Cd2 Hg1 S4 Zn1 [P3m1], 10% unlike-species pairs, P3m1 ordering
functional: PET-OMat-S (machine-learned potential)
volume per atom: 24.8 Å³/atom

Ag2 Ba1 Se4 Ti1 [I222], under biaxial strain of -2% in the (010) plane
functional: PBEsol
energy difference ΔE with respect to the unstrained lattice: 3.410 meV/atom
direction-averaged in-plane stress σ_ip (positive for tension): -1.024 GPa

HfO2 [Pca21], +0.8% uniaxial strain along [010]
functional: SCAN
m_h* (harmonic average over directions): 1.856 m_e

ceria (CeO2) [Fm-3m], ε_biax = +2% in the (111) plane, all other strains zero
functional: r²SCAN0
calculated direct band gap: 4.580 eV
measured: unstrained CeO2 (fluorite, Fm-3m): smallest direct gap 3.37 eV (powder, diffuse reflectance)

Pd1 Sb1 [P63/mmc], wurtzite input cell
functional: PET-OMat-S (machine-learned potential)
total energy with respect to the P63/mmc structure: 230.2 meV/atom

Na1 O3 Sb1 [P4/mbm]
functional: PBE
conduction-band effective mass: 0.38 m_e

Ag2NiSi2O6 [Fdd2]
functional: r2SCAN
net magnetic moment μ: 0.18 μB/atom

Mo2 O11 V2 [R-3m], -1% [0001] uniaxial strain
functional: r²SCAN+D3(BJ)-ATM
remark: doubtful
m_h* (harmonic average over directions): 2.079 m_e